Simulation summary

HSE06+D3 gives S (No. 67) (at p = 2 GPa) a unit-cell parameter a of 3.792 Å, a lattice parameter b of 9.437 Å, a length of lattice vector c of 4.962 Å, a density ρ of 2.399 g/cm³, an average distance from each atom to its closest neighbor of 1.857 Å and a minimum first-shell coordination distance d$_{min}$ of S of 1.857 Å. Experimentally, S (phase not stated) at ambient pressure has a density of 2 g/cm³ (293 K, lower of two allotrope values).

SevenNet-0 (machine-learned potential) gives CrRh$_{3}$ (No. 194) a cell volume per atom of 13.7 Å^3/atom.

rVV10 predicts that Ge$_{3}$S$_{5}$Te (No. 157) (remark: doubtful: the gap is so narrow that the bands may be crossed or inverted) has a computed smallest direct gap of 0.340 eV.

vdW-DF-cx gives BaLaTe$_{2}$ (No. 166) a density of states N(E) averaged over approximately E$_{F}$ ± 0.2 eV of 0.485 states/eV per atom, an average band velocity magnitude at E$_{F}$ of 5.407 10⁵ m/s, a modulus of rigidity (Hill average) of 23.24 GPa, an E$_{Hill}$ of 59.96 GPa, a c$_{11}$ of 78.07 GPa and a c$_{12}$ of 24.48 GPa.

LDA gives inverse Heusler Mn$_{2}$RuSn (No. 216) a density of states N(E) averaged over approximately E$_{F}$ ± 0.2 eV of 1.537 states/eV per atom, an average band velocity magnitude at E$_{F}$ of 1.449 10⁵ m/s, a spin polarisation near the Fermi level of -28.51 % and a maximum spin magnetic moment on a single atom of 3.151 μB.

PBEsol on HSE06 bands + SOC gives ScIn$_{2}$AlN$_{4}$ (No. 166) an orientation-averaged electron mobility at 300 K of 200.8 cm²/Vs, a μ$_{n}$ (⊥ c, T = 300 K) of 196.9 cm²/Vs, an electron mobility parallel to c at 300 K of 208.4 cm²/Vs, an average electron mobility in the strained plane at 300 K of 196.9 cm²/Vs and an electron drift mobility at 300 K, perpendicular to the strain plane of 208.4 cm²/Vs.

SevenNet-0 (machine-learned potential) predicts that BaErB$_{2}$O$_{6}$ (No. 148) has a modulus of rigidity (Hill average) of 22.46 GPa, an E$_{Hill}$ of 60.34 GPa, a c$_{11}$ of 129.1 GPa, a c$_{12}$ of 59.06 GPa, a c$_{13}$ of 48.76 GPa and a c$_{33}$ of 60.79 GPa.

MACE-MPA-0 (machine-learned potential) predicts that Cs$_{2}$Cd$_{2}$SnTe$_{4}$ (No. 12) (uniaxial [100] strain of -2%) has a strain energy of 1.493 meV per atom and a uniaxial stress (tension positive) of -0.606 GPa.

r2SCAN gives Mg$_{2}$Ga (No. 129) a density of states N(E) averaged over approximately E$_{F}$ ± 0.2 eV of 0.319 states/eV per atom, a Drude plasma energy ħω_p averaged over directions of 6.360 eV, a basal-plane Drude plasma energy ħω_p of 7.182 eV, a c-axis unscreened plasma energy of 4.266 eV, a direction-averaged resistivity scaling figure of merit (ρ$_{0λ}$) of 12.42 10⁻¹⁶ Ω m² and a product of resistivity and electron mean free path in the ab plane of 10.13 10⁻¹⁶ Ω m².

r2SCAN gives SiSn (No. 187) ((0001) in-plane biaxial strain of -1%) a cell volume per atom of 26.7 Å^3/atom.

r2SCAN gives Sr$_{4}$MgAg (No. 123) (in the unit cell of Ca$_{4}$MgAg) a phonon-limited in-plane resistivity ρ$_{ab}$ at 300 K of 28.94 μΩ cm, a c-axis electron-phonon resistivity at 300 K of 31.37 μΩ cm, an electron-phonon coupling constant λ of 0.354 and an electron MFP at 300 K of 6.262 nm.

PET-OMat-S (machine-learned potential) gives Ti$_{4}$Ni$_{4}$In$_{2}$BiSb (No. 82) a formation energy of -0.38 eV/atom.

PBEsol gives Zn$_{6}$S$_{2}$Se$_{3}$Te (No. 156) a bulk elastic modulus of 65 GPa.

LDA predicts that PdTeSe (No. 31) has a cell volume per atom of 22.0 Å^3/atom.

TPSS predicts that W$_{2}$ZnO$_{4}$ (No. 227) (remark: doubtful: it includes the strain energy of another functional's geometry) has a formation energy of -1.20 eV/atom.

LDA predicts that Zr2Ta2SiGe (Imma) (-1% biaxial strain in the (001) plane) has a density of states N(E) averaged over approximately E$_{F}$ ± 0.4 eV of 0.411 states/eV per atom.

r2SCAN predicts that InAl$_{4}$PAs$_{4}$ (No. 160) ((0001) in-plane biaxial strain of +3%) has a strain component in the direction normal to (0001) of -1.428 %.

HSE06 predicts that W$_{2}$Al$_{3}$ (No. 83) (remark: without LO-TO splitting) has an ω$_{max}$(Γ) of 392 cm-1.

PBEsol predicts that ScInTe2 (R-3m) has a density of states N(E) averaged over approximately E$_{F}$ ± 0.2 eV of 0.231 states/eV per atom, an average band velocity magnitude at E$_{F}$ of 3.151 10⁵ m/s, a modulus of rigidity (Hill average) of 24.67 GPa, an E$_{Hill}$ of 60.80 GPa, a c$_{11}$ of 67.57 GPa and a c$_{12}$ of 18.04 GPa.

PET-OMAD-S (machine-learned potential) gives Sr4GeTeI2 (P2/m) (+1.5% uniaxial strain along [100]) (remark: without LO-TO splitting) an ω$_{max}$(Γ) of 158 cm-1.

HSE06 predicts that NiAg3In2 (P2/m) has a computed VBM–CBM gap of 0.00 eV.

HSE12s gives Rh$_{2}$ZnAl (No. 123) a density of states N(E) averaged over approximately E$_{F}$ ± 0.2 eV of 0.210 states/eV per atom and an average band velocity magnitude at E$_{F}$ of 9.450 10⁵ m/s.

r2SCAN predicts that HfZrPd$_{4}$ (No. 65) has a density of states N(E) averaged over approximately E$_{F}$ ± 0.4 eV of 0.513 states/eV per atom, a largest normal-mode wavenumber at the simulation cell's Brillouin-zone center of 195.4 cm-1 and a formation energy referenced to the I4/mmm phases of HfPd$_{2}$ and ZrPd$_{2}$ of 0.338 meV per atom.

r2SCAN predicts that Lu$_{2}$C$_{3}$N$_{6}$ (No. 155) ((10$\bar{1}$0) in-plane biaxial strain of +1.5%) (remark: without LO-TO splitting) has an ω$_{max}$(Γ) of 2075 cm-1. When unstrained Lu2C3N6 (R-3c) is measured, the highest zone-centre phonon is 2080 cm⁻¹ (infrared).

PET-OMAD-S (machine-learned potential) predicts that MgCdZnS$_{3}$ (No. 160) has a cell volume per atom of 22.1 Å^3/atom.

r2SCAN predicts that galena (PbS) (uniaxial [110] strain of -0.5%) (remark: without LO-TO splitting) has an ω$_{max}$(Γ) of 49 cm-1. Experimentally, unstrained PbS (Fm-3m) has a highest zone-centre phonon of 65.04 cm⁻¹ (300 K, zone-centre TO phonon).

BEEF-vdW predicts that Sc$_{9}$Hf$_{2}$Zr (No. 71) has a formation energy of 0.06 eV/atom.

r2SCAN gives Rb$_{4}$HClBr$_{2}$ (No. 10) a formation energy of -1.65 eV/atom.

TM gives KHg2-type SrAl$_{2}$ a computed VBM–CBM gap of 0.00 eV.

PBEsol predicts that YRu2P2 (I4/mmm) (+3.38% shear strain between [100] and [001]) has a density of states N(E) averaged over approximately E$_{F}$ ± 0.2 eV of 0.380 states/eV per atom, a strain energy of 5.001 meV per atom and a shear stress σ$_{s}$ of 3.103 GPa.

PBEsol gives Ag2ZnSnTe4 (I-42m) a lowest zone-center optical phonon frequency (negative if imaginary) of 33.63 cm-1.

MACE-MPA-0 (machine-learned potential) predicts that MnFe2Ru (I4/mmm) has a formation energy of 0.06 eV/atom.